Computed values

- cubic CsGeBr₃: DFT-PBE calculated bandgap 0.74 eV
- rutile SnO₂ in P4₂/mnm, -1% biaxial strain in the (001) plane: MS2 calculated bandgap 1.49 eV [measured: unstrained SnO2 (P42/mnm): band gap = 3.6 eV (bulk)]
- rock-salt BaS in Fm3̄m: DFT-PBEsol calculated bandgap 1.98 eV [measured: band gap = 4.0 eV]
- Al3N2P in P3m1, on the lattice of Ga3N2P: DFT (r2SCAN) calculated bandgap 0.00 eV
- Be2C in Fm-3m, +1.6% uniaxial strain along [111]: hybrid DFT (HSE06) calculated bandgap 1.90 eV
- rock-salt PbTe in Fm-3m, +1.5% biaxial strain in the (001) plane, other dimensions held: DFT-PBE calculated bandgap 0.85 eV [measured: unstrained PbTe (Fm-3m): band gap = 0.3 eV (approximate)]
- NaLi2Sb in Fm-3m, at 2.5 GPa: GW (G0W0@PBE) calculated bandgap 1.54 eV
- AlB2-type YB₂, -1% uniaxial strain along [11-20]: DFT (LDA) calculated bandgap 0.00 eV [measured: unstrained YB2 (P6/mmm): band gap = 0 eV (metallic, no gap)]
- double perovskite Ba2CdWO6 in Fm-3m: GLLB-SC calculated bandgap 5.18 eV
- InAlN₂ in R3m: DFT-PBEsol calculated bandgap 0.83 eV [measured: Al0.5In0.5N (alloy, wurtzite, P63mc): optical gap = 2.56 eV (film, sputtered on sapphire, degenerate n-type 10^20-10^21 cm-3, Burstein-Moss shifted)]
- GaBP₂ in P3m1, +2.4% biaxial strain in the (0001) plane: SCAN calculated bandgap 0.83 eV
- Hf₂ZrNbN₄ in I4̄m2: DFT (r2SCAN) calculated bandgap 0.00 eV
- NaSbF6 in Fm-3m: PBE0@PBE calculated bandgap 8.50 eV
- KLaS₂ in R3̄m: HSE03 calculated bandgap 3.28 eV [measured: KLaS2 (R-3m): optical gap = 3.82 eV (at room temperature, from the photoluminescence excitation spectrum, on a lightly Eu-doped single crystal)]
- SrPb3Se4 in Pm-3m: DFT-PBE calculated bandgap 0.53 eV
- antifluorite Li₂Te in Fm3̄m: mBJ calculated bandgap 3.34 eV